According to r2SCAN+rVV10, C<sub>14</sub>H<sub>11</sub>CsO<sub>4</sub> (C2/c) has a volume of 11.0 A^3/atom.
At the r²SCAN level, Zr<sub>2</sub>TiNiPd<sub>3</sub>As<sub>4</sub> (Pm) shows a volume of 17.3 A^3/atom.
According to r²SCAN, Ca<sub>3</sub>Pd<sub>2</sub>Au (P4/mmm) has a volume of 22.2 A^3/atom.
At the r²SCAN level, Ir2NiGa (Fm-3m) shows a volume of 13.2 A^3/atom.
At the r²SCAN level, Ba<sub>2</sub>Rh<sub>4</sub>InSn<sub>3</sub> (P-4m2) shows a volume of 23.3 A^3/atom.
At the r²SCAN level, Zr<sub>2</sub>Cu<sub>3</sub>Ga (Fmmm) shows a volume of 15.8 A^3/atom.
At the r²SCAN level, Sc<sub>4</sub>Mn<sub>2</sub>Cu<sub>3</sub>C<sub>3</sub> (C2/c) shows a volume of 14.0 A^3/atom.
According to r2SCAN+rVV10, C6H11NO4 (C2) has a volume of 8.1 A^3/atom. In the lab, it shows a volume of 8.92 Å³/atom (292 K, diffraction).
According to r2SCAN+rVV10, Rb2TaBr4Cl2 (C2/m) has a volume of 30.4 A^3/atom.
At the r²SCAN level, TaCrP (P-62m) shows a volume of 13.4 A^3/atom.
According to r²SCAN, MgAgSb (Pnma) has a volume of 22.4 A^3/atom. In experiments on MgAgSb (I-4c2), the volume is 22.27 Å³/atom (diffraction).
At the r²SCAN level, Cr<sub>4</sub>Al<sub>11</sub> (P-1) shows a volume of 14.8 A^3/atom.
At the r²SCAN level, TiWMnFe (F-43m) shows a volume of 13.1 A^3/atom.
According to r2SCAN+rVV10, K3IrCl7 (Cm) has a volume of 27.8 A^3/atom.
At the r2SCAN+rVV10 level, C<sub>10</sub>H<sub>17</sub>NO<sub>5</sub>S (P-1) shows a volume of 8.5 A^3/atom.
According to r²SCAN, SrCo3As2 (P-1) has a volume of 17.2 A^3/atom.
According to r²SCAN, Ti<sub>2</sub>CuAu (Pmma) has a volume of 15.6 A^3/atom.
At the r²SCAN level, Tb2ErN3 (P-3m1) shows a volume of 14.6 A^3/atom.
At the r2SCAN+U+rVV10 level, Tl6Mn3Br14 (P1) shows a volume of 31.8 A^3/atom.
According to r2SCAN+rVV10, PdIBr (P2<sub>1</sub>/c) has a volume of 28.7 A^3/atom.
According to r²SCAN, La4FeSb2S10 (Pbcm) has a volume of 22.8 A^3/atom. In experiments on La4FeSb2S10 (Pbcm), the volume is 22.43 Å³/atom (293 K, diffraction).
At the r²SCAN level, BaSr<sub>2</sub>Ag<sub>6</sub> (P6/mmm) shows a volume of 27.7 A^3/atom.
According to r²SCAN, zinc tetraborate (Cmcm) has a volume of 7.5 A^3/atom.
According to r²SCAN, WNi<sub>2</sub>Ir (Pmmn) has a volume of 12.7 A^3/atom.
At the r2SCAN+rVV10 level, C<sub>3</sub>H<sub>4</sub>N<sub>4</sub>O<sub>2</sub> (P2<sub>1</sub>/c) shows a volume of 9.4 A^3/atom. As measured, C3H4N4O2 (P21/c) has a volume of 9.93 Å³/atom (100 K, diffraction).
At the r²SCAN level, Lu3Ni2Ge3 (Cmcm) shows a volume of 17.8 A^3/atom.
According to r2SCAN+rVV10, RbI2 (I4/mmm) has a volume of 47.1 A^3/atom.
At the r²SCAN level, CrRhZnGa (F-43m) shows a volume of 13.7 A^3/atom.
According to r2SCAN+rVV10, K<sub>2</sub>MnU<sub>2</sub>Se<sub>6</sub> (C2/m) has a volume of 30.2 A^3/atom.
At the r2SCAN+U+rVV10 level, GaVBr<sub>4</sub> (C2/m) shows a volume of 28.5 A^3/atom.
At the r2SCAN+rVV10 level, TlPbDyBr<sub>6</sub> (P-31c) shows a volume of 36.9 A^3/atom.
At the r²SCAN level, TaMnPt14 (P4/mmm) shows a volume of 15.3 A^3/atom.